Simulation summary

| Compound | Space group | Case | Theory | Volume [Å³/atom] | expt. |
|---|---|---|---|---|---|
| RbClF | I4/mmm | - | DFT-HSE06 | 25.7 | - |
| In4P3Sb | Amm2 | - | LC-ωPBE | 26.4 | - |
| löllingite (iron diarsenide) | - | - | DFT-r2SCAN | 15.0 | volume 15.24 Å³/atom (diffraction) |
| MgHgSn2P4 | I-4 | - | DFT-r2SCAN | 25.2 | - |
| MgHf2Au3 | P4/mmm | at a pressure of 7.5 GPa | DFT-r2SCAN | 17.6 | - |
| HgGaBr4 | P-1 | at a pressure of 3 GPa | HSE06+D3(BJ) | 26.5 | - |
| Mg2Cd3Te5 | R3m | - | DFT-PBEsol | 33.8 | - |
| CaO2 | Pa-3 | - | DFT (LDA) | 12.5 | - |